Simulation summary

compound & space group & system & experiment & functional & remark & result \\
\hline
Al$_{4}$NSb$_{3}$ & I$\bar{4}$2m & +4.5% uniaxial strain along [110] & - & HSE03+SOC & - & computed minimum direct energy gap 0.522 eV; E(ε) − E(0) 13.68 meV/atom; σ$_{uniaxial}$ (tensile > 0) 4.125 GPa \\
lithia & Fm$\bar{3}$m & +4.5% uniaxial strain along [001] & - & BEEF-vdW & - & computed minimum direct energy gap 5.162 eV \\
SnCu$_{2}$BeTe$_{4}$ & I$\bar{4}$ & -1.6% uniaxial strain along [100] & - & HISS & - & computed minimum direct energy gap 1.456 eV; E(ε) − E(0) 1.107 meV/atom; σ$_{uniaxial}$ (tensile > 0) -0.812 GPa \\
AlSiTe3 & C2/m & +1.5% biaxial strain in the (001) plane & - & r²SCAN0 & - & computed minimum direct energy gap 2.635 eV \\
BiCa$_{4}$S$_{2}$I & I4/mmm & - & - & LDA (VWN) & - & computed minimum direct energy gap 1.060 eV \\
NaTlTeBr$_{4}$Cl$_{2}$ & C2 & on the lattice of KNaTeBr4Cl2 & - & LDA & doubtful: it relaxed to a cell whose proportions differ from the given one's by over 8% & computed minimum direct energy gap 1.908 eV \\
SiH3I & Pmn21 & - & - & r²SCAN+D3(BJ) & - & computed minimum direct energy gap 3.807 eV \\
BiGaCd$_{2}$O$_{6}$ & R3 & - & - & PBE0+SOC & - & computed minimum direct energy gap 2.261 eV; shear modulus (VRH average) 67.12 GPa; E$_{VRH}$ 176.6 GPa; C$_{11}$ 295.0 GPa; C$_{12}$ 146.7 GPa; C$_{13}$ 98.86 GPa \\
ordered CdIn$_{0.5}$Al$_{1.5}$O$_{4}$ & R$\bar{3}$m & on the lattice of Zn2InAl3O8 & - & r²SCAN+D3(BJ)-ATM & - & computed minimum direct energy gap 3.225 eV \\
AgScBaS$_{2}$Se & Cmcm & at 3 GPa & - & PBEsol & - & computed minimum direct energy gap 1.100 eV \\
SrCsCO$_{3}$F & P$\bar{6}$m2 & - & - & r²SCAN+D3(BJ)-ATM & - & computed minimum direct energy gap 4.923 eV \\
FeOCl-type zirconium nitride bromide & - & - & - & HSE06+D3(BJ) & - & computed minimum direct energy gap 2.918 eV \\
MgZnO2 & P3m1 & - & MgZnO2 (alloy, P63mc): band gap = 4.5 eV (film) & HSE06 & - & computed minimum direct energy gap 3.347 eV \\
Ag$_{2}$TeF$_{6}$ & P$\bar{3}$1m & - & - & TASK & - & computed minimum direct energy gap 3.893 eV \\
LiSr2AgO4 & P4/mmm & -1.5% uniaxial strain along [001] & - & HSE06 & - & computed minimum direct energy gap 2.420 eV; E(ε) − E(0) 1.620 meV/atom; σ$_{uniaxial}$ (tensile > 0) -2.518 GPa \\
SnMg$_{2}$Te$_{3}$ & Immm & - & - & MS0 & doubtful: the gap is so narrow that the bands may be crossed or inverted & computed minimum direct energy gap 0.888 eV \\
AuK$_{3}$CsCl$_{3}$ & Pm$\bar{3}$m & +3% biaxial strain in the (111) plane, other dimensions held & - & HSE06 & - & computed minimum direct energy gap 4.593 eV \\
Sr2CdI6 & P-31m & at 1.5 GPa & - & r²SCAN+D3(BJ) & - & computed minimum direct energy gap 2.706 eV \\
Al$_{3}$Sc$_{4}$N$_{7}$ & R$\bar{3}$m & - & - & PBEsol & doubtful: the gap is so narrow that the bands may be crossed or inverted & computed minimum direct energy gap 1.110 eV \\
ordered K$_{3}$AuI$_{0.5}$Br$_{1.5}$ & C2 & - & - & DD-r²SCANH & - & computed minimum direct energy gap 5.269 eV \\
ordered Ga$_{0.625}$Al$_{0.375}$Te$_{0.125}$Se$_{0.875}$ & P3m1 & -2.25% biaxial strain in the (0001) plane & - & SCAN & - & computed minimum direct energy gap 0.869 eV \\
BiCu$_{2}$CsCl$_{6}$ & R$\bar{3}$ & -1% uniaxial strain along [0001] & - & RS-DDH & - & computed minimum direct energy gap 4.635 eV \\
ordered Al$_{0.5}$Ga$_{0.5}$NbO$_{4}$ & Cm & - & - & DD-r²SCANH+SOC & - & computed minimum direct energy gap 6.421 eV \\
boron nitride & Fmm2 & +5.4% shear strain between [001] and [010] & BN (hexagonal (layered), P63/mmc): smallest direct gap = 6.42 eV (film, 300 K, photocurrent excitation spectroscopy) & HSE06 & - & computed minimum direct energy gap 5.947 eV \\
perovskite lanthanum lutetium oxide & - & +1% biaxial strain in the (001) plane & LaLuO3 (Pnma): optical gap = 5.6 eV (at an unstated temperature, on a single crystal) & HSE06 & - & computed minimum direct energy gap 6.346 eV \\
ordered YIn$_{1.5}$Ga$_{1.5}$N$_{4}$ & P3m1 & - & - & PBEsol & - & computed minimum direct energy gap 0.577 eV \\
NaRbSe & P4/nmm & - & - & HSE06 & - & computed minimum direct energy gap 2.974 eV \\
GaInBP$_{3}$ & P3m1 & -1% biaxial strain in the (0001) plane & - & SCAN & - & computed minimum direct energy gap 0.541 eV \\
Be$_{2}$HgCd$_{2}$Te$_{5}$ & R3m & - & - & RS-DDH & - & computed minimum direct energy gap 1.433 eV \\
ordered TiPtGe$_{0.5}$Si$_{0.5}$ & R3m & -2.25% uniaxial strain along [0001] & - & LDA & - & computed minimum direct energy gap 1.125 eV \\
AlB$_{2}$N$_{3}$ & P3m1 & +2% biaxial strain in the (11-20) plane & - & PBE0 & - & computed minimum direct energy gap 6.178 eV \\
B$_{5}$N$_{4}$P & I$\bar{4}$m2 & - & - & r2SCAN & - & computed minimum direct energy gap 1.760 eV \\